compound  space group  case  lab value  functional  remark  result
Ca$_2$ZnCdSi$_2$  No. 12  -  -  DFT-r2SCAN  doubtful: the cell and its end members may not have kept one structure  mixing energy relative to CaZnSi and CaCdSi in the P63/mmc structure 8.495 meV/atom
ScS  No. 187  same cell size and shape as ScSe  -  SOGGA  -  average DOS within approximately ±0.2 eV of the Fermi level 1.420 states/eV per atom; average Fermi velocity 2.149 10⁵ m/s
CsLuSTe  No. 160  -  -  WC  -  formation energy -1.56 eV per atom
Y$_3$Fe$_2$Zn  No. 123  -  -  DFT-PBEsol  doubtful: it relaxed to a cell whose proportions differ from the given one's by over 8%  lowest Γ-point phonon frequency excluding acoustic modes (imaginary reported as negative) 59.34 cm^-1
Cd$_6$S$_3$Se$_2$Te  No. 157  -  -  DFT-r2SCAN  -  hole conductivity effective mass (directional harmonic mean) 0.312 m_0
CdHg$_2$SnTe$_4$  No. 82  -  -  MACE-MPA-0 (machine-learned potential)  without LO-TO splitting  maximum zone-center phonon frequency (no LO-TO splitting) 116 cm^-1
Ni3PdO4  Fmmm  -  -  DFT (LDA)  doubtful: it includes the strain energy of another functional's geometry  formation energy -0.97 eV per atom
ordered MgS$_{0.25}$Se$_{0.75}$  No. 221  [001] axis strained uniaxially by -0.5%  -  DFT-r2SCAN  -  density ρ 3.872 g cm⁻³; average nearest-neighbor distance ⟨d$_{NN}$⟩ 2.687 Å; shortest Mg nearest-neighbour distance 2.687 Å; longest Mg–X distance (X = first-shell neighbor) 2.703 Å; strain averaged over the two transverse directions 0.116 %
InAl$_4$P$_3$As$_2$  No. 44  ε$_{biax}$ = -3.6% in the (001) plane, all other strains zero  -  SevenNet-l3i5 (machine-learned potential)  -  strain energy 32.11 meV/atom; mean in-plane stress σ$_∥$ (positive = tensile) -6.737 GPa
Al5P4Sb  R3m  -  -  PET-OMat-S (machine-learned potential)  -  lowest Γ-point phonon frequency excluding acoustic modes (imaginary reported as negative) 54.55 cm^-1; lattice thermal conductivity at 300 K, averaged over x, y and z 25.23 W/(m·K); lattice thermal conductivity κ$_⊥$ (normal to c) at 300 K 33.40 W/(m·K); average lattice thermal conductivity of the isotopically pure crystal at 300 K 25.37 W/(m·K)
Sr$_3$SiO  No. 74  -  -  DFT-HSE06  -  CBM effective mass 0.14 m_0
BaAu2Sn2  P21/m  -  BaAu2Sn2 (P4/nmm): volume = 25.76 Å³/atom (273 K, diffraction)  DFT-PBEsol  -  atomic volume 25.5 Å³ per atom